Calculated properties

r2SCANh predicts that AlZnLi3S4 (space group P21, no. 4) has a calculated energy gap of 4.9 eV.
GGA-PBE predicts that GaMnCrC (space group P63mc, no. 186) has a calculated energy gap of 0.0 eV.
r2SCAN's harmonic phonons predicts that CuNa2P (space group Cmcm, no. 63) has a zero-point renormalization of the band gap at fixed lattice parameters (r2SCAN phonons) of -50 meV and a band gap renormalization at 300 K (fixed lattice, r2SCAN phonons) of -72 meV.
r²SCAN gives IrFeMgS4 (space group Imma, no. 74) a calculated E_g^dir of 0.52 eV.
r2SCAN+U+rVV10 predicts that FeMnCl4 (space group R-3m, no. 166) has a density of 3.15 g/cm3 and a decomposition energy (negative if stable) of 2 meV atom⁻¹.
r²SCAN gives Ba2NdBiO6 (space group P21/c) a reaction energy for O2 evolution of 3.56 eV per molecule and a relative mass loss Δm/m_0 for the first O2 release step of 2.2 %.
HSE gives LiGdCl4 (space group I41/a) a calculated energy gap of 5.8 eV.
r²SCAN predicts that W5Si3 (space group I4/mcm) has an electronic DOS at the Fermi energy normalised by its fuller-side mean of 0.72 and an electronic density of states (DOS) averaged over the fuller side of 0.64 per eV per atom.
r2SCAN+rVV10 predicts that Nb2Fe2SnTe (space group I-42d) has a density of 8.74 g/cm3, a decomposition energy (negative if stable) of 82 meV atom⁻¹ and a cohesive energy (E_coh) of 5.06 eV/atom.
r2SCAN+U gives MnNi2TeO6 (space group R3, no. 146) a magnetic moment of 0.1 μB/atom.
LDA predicts that MnSmB2 (space group Pnma, no. 62) (compare: mixture) (remark: 4f levels left out) has a volume in the local-density approximation of 11.43 A^3/atom and a LDA formation energy of -0.371 eV/atom.
GGA-PBE predicts that CoUAs2 (space group P4/nmm, no. 129) has a volume per atom of 18 A^3/atom. As measured, CoUAs2 (P4/nmm) has a volume of 17.95 Å³/atom (diffraction).
GGA-PBE predicts that KMo4O3N3 (space group P-4m2) has a formation energy per atom of -1.0 eV/atom.
GGA-PBE predicts that CuTmP2Se6 (space group P31c, no. 159) has a volume per atom of 29 A^3/atom.
r²SCAN gives IrRh2O6 (space group P21/c, no. 14) (remark: the magnetic order is undecided) a maximum local magnetic moment of 0.20 μ_B, a magnetisation μ_0M of 0.09 T, a magnitude of the spin polarization at the Fermi level of 14 % and an E(lowest non-FM order) − E(FM) of 3 meV per magnetic atom.
r2SCAN+rVV10 gives SnHfSeS2 (space group Pnma, no. 62) a formation energy per atom of -1.3 eV/atom.